First-principles data

According to optB88-vdW, Ta<sub>3</sub>CN<sub>2</sub> (C2/m) ([100] axis strained uniaxially by -1%) has a calculated energy band gap of 0.00 eV. According to SCAN, ordered CdSe<sub>0.5</sub>S<sub>0.5</sub> (P-4m2) (+1.5% (001) biaxial strain) has a calculated energy band gap of 1.10 eV. At the GW (G₀W₀@LDA) level, wurtzite ZnS (P6<sub>3</sub>mc) (wurtzite starting geometry) shows a calculated energy band gap of 3.36 eV. In the lab, it shows a band gap of 3.91 eV (2H, 2 K, gap at Gamma). According to r²SCAN, TiSiN<sub>2</sub>O (Cc) ([001] axis strained uniaxially by +0.5%) has a calculated energy band gap of 2.83 eV. At the LAK level, SnGeSi<sub>6</sub>O<sub>16</sub> (C2) (+1% (010) biaxial strain) shows a calculated energy band gap of 4.62 eV. At the GGA-PBE level, Co<sub>5</sub>Pd<sub>2</sub>SiGe<sub>3</sub> (P-6m2) (at a pressure of 6 GPa) shows a calculated energy band gap of 0.00 eV. According to HSE06@PBE, CdSn5O6 (P4mm) (on the lattice of MgSn5O6) has a calculated energy band gap of 0.47 eV. At the HSEsol level, wurtzite CdS (P63mc) shows a calculated energy band gap of 2.06 eV. Measurements on it find a band gap of 2.42 eV. At the GW (G₀W₀@PBE) level, GaN (P6<sub>3</sub>/mmc) (at a pressure of 10 GPa) shows a calculated energy band gap of 2.91 eV. When GaN (P63mc) at ambient pressure is measured, the band gap is 3.39 eV (bulk). According to HSE06, α-CsSnBr<sub>3</sub> (+0.8% (001) biaxial strain) has a calculated energy band gap of 1.14 eV. According to SCC-DFTB (tight binding), hcp Ag (-1.5% (0001) biaxial strain) has a calculated energy band gap of 0.00 eV. When unstrained Ag (phase not stated) is measured, the band gap is 0 eV (a metal, no gap). At the GGA-PBE level, ZnIn<sub>4</sub>GeN<sub>6</sub> (Cm) (using the ZnIn<sub>4</sub>SiN<sub>6</sub> cell parameters) shows a calculated energy band gap of 0.00 eV.